Calculated properties

HSE06@PBE predicts that WMoS3Se (Cm) (under biaxial strain of +1.5% in the (100) plane, other dimensions fixed) has a computed direct gap Eg,dir of 1.924 eV. As measured, RuSi0.5Ge0.5 (alloy, P213) has a band gap of 0.2 eV (electrical transport). LDA predicts that Ru2GeSi (P21) (remark: doubtful: the gap is so narrow that the bands may be crossed or inverted) has a computed direct gap Eg,dir of 0.245 eV. PBE+D3(BJ) predicts that LiAg3Cl4 (C2/m) (+3% isotropic strain within the (001) plane) has a computed direct gap Eg,dir of 1.369 eV. HSE06@PBE predicts that Li2O (Fm-3m) (at 8 GPa) has a computed direct gap Eg,dir of 7.767 eV.